DFT results

Calculations on NbON [I41md, no. 109] with HSE06 yield a calculated bandgap energy of 2.07 eV. Experiment gives NbON (P21/c) a band gap of 2.1 eV (film). With HSE06, we obtain for MgSeO4 [Cmcm, no. 63] a calculated bandgap energy of 5.30 eV. Calculations on AlF3 [Cmcm] with r2SCAN yield a shear modulus of 67 GPa and an E-modulus of 139 GPa. Calculations on the bct Pa (110) surface with r2SCAN yield a surface formation energy of 1.46 J m-2. With r2SCAN, we obtain for Sc2Tc3Fe [P63/mmc, no. 194] a largest local moment of 2.69 μB, a spontaneous magnetization of 0.00 T, an absolute spin polarisation at the Fermi level of 0.00 % and an energy gain of the FM state over the most stable alternative spin configuration of -19 meV per magnetic atom. With r2SCAN, we obtain for the Tm4Ir7Ge6 (100) surface [Im-3m, no. 229] a surface formation energy of 2.02 J m-2. With the study of doping limits (r2SCAN+rVV10, against HSE06's band edges), we obtain for ordered InSe0.5S0.5 [R3m, no. 160] a p-type doping limit above the VBM of -0.12 eV, an E_CBM − E_pin for n-type doping of -0.66 eV and a larger of the n-type and p-type doping limits of -0.12 eV. Calculations on Cd7PbSi8As4P12 [P1] with r2SCANh yield a density of 4.43 g/cm3 and an energy above the lowest-energy combination of other phases of 47 meV/atom. With r2SCAN, we obtain for bixbyite In2O3 [Ia-3, no. 206] (carriers: electrons, level: amset, length: 16, thickness: 5, oxide: 1, gates: 2, supply: 0.7, off: -8) a NMOS subthreshold slope of 67 mV per decade, an n-MOSFET drain-induced barrier lowering of 41 mV/V, a longitudinal electron mobility μn in the channel of 434 cm² V⁻¹ s⁻¹ and a channel electron scattering rate Γ_POP due to polar optical phonons of 18.6 per ps. With r2SCAN+rVV10, we obtain for Ti2VIn [P4/mmm, no. 123] a ΔHf of -0.20 eV per atom. With r2SCAN+rVV10, we obtain for NaC3ON3 [Pbca] a calculated bandgap energy of 2.32 eV. Calculations on the (11-20) surface of MnFe6Ga6 [R-3m] with r2SCAN (remark: on (11−20), next to Fe) yield a r2SCAN E_act for surface dissociation of H2O (gas-phase initial state) of 0.32 eV, a dissociation barrier of adsorbed H2O (r2SCAN) of 0.86 eV and a r2SCAN TS energy for H2O dissociation relative to the gas-phase molecule and clean surface of 0.325 eV. With r2SCAN+U, we obtain for double perovskite Ba2NiWO6 a largest local moment of 1.73 μB, a spontaneous magnetization of 0.00 T and an energy gain of the FM state over the most stable alternative spin configuration of -12 meV per magnetic atom. When it is measured, the ordered moment is 2.3 μB (perovskite, for Ni, neutron diffraction). Calculations on Ti2NbGe2 [P4/mbm, no. 127] with r2SCAN yield a shear modulus of 92 GPa and an E-modulus of 231 GPa. Calculations on BaAg7Au8F32 [I422] with PBE0 yield a density of 6.61 g/cm3 and an energy above the lowest-energy combination of other phases of 41 meV/atom. With r2SCAN, we obtain for Ti3Mn2Rh [P4/mmm] a largest local moment of 1.09 μB, a spontaneous magnetization of 0.09 T and an absolute spin polarisation at the Fermi level of 64 %. With HSE06 with spin-orbit coupling where it matters, over all directions, we obtain for Lu3SbO7 [Cmcm, no. 63] an electron effective mass m* of 0.46 m_e. Calculations on the (010) surface of CaAl2O4 [P21/m] (slab: large) with the study of adsorption in HSE06 (starting from r2SCAN's structures) (remark: at this coverage) yield a H adsorption energy (HSE06) of 1.71 eV. With r2SCAN, we obtain for Y3Ni7Ge4 [Immm, no. 71] a B0 of 131 GPa. Calculations on the ordered Cd0.2Zn0.8O (010) surface [Cc, no. 9] with r2SCAN yield an ionization potential (IP) of 5.77 eV. With r2SCAN+rVV10, we obtain for Zn2As2O7 [C2/c, no. 15] a ΔHf of -1.52 eV per atom. Calculations on Sr3Pd4P4 [Pmmm, no. 47] with r2SCAN yield an average volume per atom of 19.8 Å^3/atom. With HSE06, we obtain for CaFeSi2O6 hedenbergite a net magnetic moment μ of 0.00 μB per atom. With r2SCAN+rVV10, we obtain for Pr2C2S [C2/m, no. 12] a density of 5.75 g/cm3, an energy above the lowest-energy combination of other phases of -62 meV/atom and an electronic density of states at the Fermi level N(EF) of 0.30 per eV per atom.